Calculated properties

crystal  space group  case  experimental value  theory  remark  result
rock-salt SrS (110) surface  Fm-3m, cubic  film thickness 4.2 Å  bulk SrS (Fm-3m): band gap 4.1 eV  PBEsol  -  calculated energy gap 2.8 eV
trigonal SrGaSiH (11-20) surface  P3m1, trigonal  film thickness 6.3 Å  -  SevenNet-l3i5 (machine-learned potential)  -  specific surface energy 0.7 J/m²
rhombohedral Mg2AsCl (11-20) surface  R3m, rhombohedral  film thickness 10.9 Å  -  PBE  doubtful: it includes the strain energy of another functional's geometry  specific surface energy 0.0 J/m²
trigonal La2NbCrGe6  P-3m1, trigonal  -  -  optB88-vdW  doubtful: it includes the strain energy of another functional's geometry  enthalpy of mixing ΔH_mix from the P63/mmc end members LaCrGe3 and LaNbGe3 13.21 meV atom⁻¹
ZnGeN2  R3m  -  ZnGeN2 (Pna21): volume 11.40 Å³/atom (diffraction)  PBE  -  V/N 12 Å3/atom
zinc-blende ScN  F-43m  -  ScN (Fm-3m): volume 10.94 Å³/atom (diffraction)  WC  -  V/N 14 Å3/atom
tetragonal Ga2PSb  P-4m2, tetragonal  -  -  PET-MAD-S 1.6 (machine-learned potential)  -  V/N 24 Å3/atom
hexagonal LaI  P63/mmc, hexagonal  -  -  PBE  -  mean density of states in a window of roughly ±0.2 eV centred on EF 0.605 states/eV per atom; ⟨vF⟩ 3.492 10⁵ m/s
cubic Ga4Sb3As  P-43m, cubic  -  -  PBEsol  -  V/N 27 Å3/atom
CdCr2S4  I41/amd  Au substituting for Cd, 1 in 4  -  optB88-vdW  -  total spin moment ms of the cell 23 μ_B; maximum spin magnetic moment on a single atom 3.022 μ_B
trigonal TaNbCN (11-20) surface  P3m1, trigonal  film thickness 6.0 Å  -  PBEsol  -  mean density of states in a window of roughly ±0.2 eV centred on EF 0.530 states/eV per atom
delta-GaSe  P63mc, hexagonal  2D sheet, 1-layer  -  SevenNet-0+D3(BJ) (machine-learned potential)  -  E_form -0.5 eV atom⁻¹
monoclinic GeSi2  Cm, monoclinic  -  -  PBEsol  -  calculated largest energy gap near the Fermi level 0.240 eV; calculated HOMO-LUMO gap 0.240 eV
orthorhombic Ni2InSb (100) surface  Pmn21, orthorhombic  film thickness 7.6 Å  -  RPBE  -  specific surface energy 1.0 J/m²
monoclinic MgZn3O4  Pm, monoclinic  -  -  r²SCAN  -  mean nearest-neighbour (NN) distance of zinc for a coordination number of 4 1.978 Å
orthorhombic AgTlSe (010) surface  Pnma, orthorhombic  film thickness 4.6 Å  -  PBEsol  -  electron affinity (EA) 3.4 eV